DFT results

α-sodium vanadium trioxide by r²SCAN+U -> calculated band gap 3.66 eV [experimental value: band gap 3.1 eV (powder, 295 K, diffuse reflectance)]
MnAs2O6 in P-31m, #162 by r2SCAN -> heat of formation -1.53 eV/atom
scandium gallium oxide (Sc2Ga4O9) in C2/m, #12, carriers: electrons by HSE06 -> minimum direct CB1–CB2 splitting near the CBM (HSE06, up to 5 eV) 0.63 eV
Er2GeI2 in R-3m, #166 by optB86b-vdW (remark: 4f moments left out) -> net magnetization 0.00 μB per atom
Ta2MoSi6 in C222 by r²SCAN+rVV10 -> shear modulus μ 161 GPa, Young's modulus of elasticity 383 GPa
Cs6Ag3MnTa2Te12 in Fddd, #70 by r²SCAN+rVV10 -> bulk modulus 16 GPa
mercury cadmium sulfide (Hg3CdS4) in I-42m, #121 by HSE06 -> calculated minimum direct energy gap 0.82 eV, calculated band gap with SOC 0.80 eV
strontium scandium vanadium oxide (Sr2ScV2O9) in P21/m, #11 by r2SCAN -> shear modulus μ 36 GPa, Young's modulus of elasticity 92 GPa
TiMo2Au intermetallic in P4/mmm, #123 by r2SCAN -> volume per atom 16.1 A^3/atom
rhodium titanium telluride (Rh2TiTe7) in Pmmn, #59 by r²SCAN+D4 -> net magnetization 0.00 μB per atom
NiGeTeO6 in P312, #149 by HSE06 -> calculated minimum direct energy gap 4.63 eV, density 6.19 g/cm^3, energy above the convex hull of competing phases 14 meV per atom
strontium copper silicide (SrCu2Si2) in I4/mmm, #139, (103) surface plane by PBEsol -> surface energy per unit area 1.09 J/m2
beryllium zinc tin arsenide (BeZnSn2As4) in I-4, #82 by r2SCAN -> shear modulus μ 41 GPa, Young's modulus of elasticity 101 GPa
CaNdAlO4 in Pnma by HSE06 (remark: 4f moments left out) -> net magnetization 0.00 μB per atom
bismuth molybdenum oxide (Bi2MoO6) in Aea2, #41 by HSE06 -> heat of formation -1.54 eV/atom
Cs8Hf2Zr2Ti11GeO35Te in P1, #1 by r2SCAN -> net magnetization 0.00 μB per atom